Simulation summary

When unstrained CuGaO2 (R-3m) is measured, the band gap is 2.55 eV (powder, optical absorption). When α-CuGaO2 (+3.6% uniaxial strain along [0001]) is calculated with MS2, the calculated bandgap energy is 0.6 eV.

When PbTe (cubic, Fm-3m) at ambient pressure is measured, the band gap is 0.29 eV (300 K). We ran HSE on rock-salt PbTe [Fm-3m] (at 1 GPa) and found that its calculated bandgap energy is 1.0 eV.

In the lab, unstrained YIn3 (Pm-3m) shows a band gap of 0 eV (a metal, no gap). We ran DFT-LDA on AuCu3-type YIn3 [Pm-3m] (+1.5% biaxial strain in the (001) plane) and found that its calculated bandgap energy is 0.0 eV.

When tetragonal SrIn4 [I4/mmm] is calculated with GGA-PBE, the calculated bandgap energy is 0.0 eV.

We ran HSE06@PBE on rhombohedral CaCN2 [R-3m] (on the lattice of CdCN2) and found that its calculated bandgap energy is 5.0 eV.

As measured, Li3N (P6/mmm) has a band gap of 2.2 eV (300 K). When β-Li3N [P63/mmc] is calculated with HSE06@PBE, the calculated bandgap energy is 2.3 eV.

When trigonal ScAlN2 [P3m1] is calculated with rev-vdW-DF2, the calculated bandgap energy is 3.2 eV.

Experimentally, unstrained Li3Sb (β, Fm-3m) has a band gap of 1.25 eV. When beta-Li3Sb (+0.5% uniaxial strain along [111]) is calculated with HSE06@PBE, the calculated bandgap energy is 1.2 eV.

In experiments on Hf (P63/mmc) at ambient pressure, the band gap is 0 eV (a metal, no gap). We ran MS2 on hcp Hf (at 6 GPa) and found that its calculated bandgap energy is 0.0 eV.

When rhombohedral TiSiC2 [R3m] (+2% uniaxial strain along [1-100]) is calculated with PW91, the calculated bandgap energy is 1.2 eV.

We ran GGA-PBE on VZrC2 [R-3m] and found that its calculated bandgap energy is 0.0 eV.

When tetragonal ScInN2 [P4/mmm] (+2.4% shear strain between [001] and [110]) is calculated with PBE0, the calculated bandgap energy is 2.4 eV.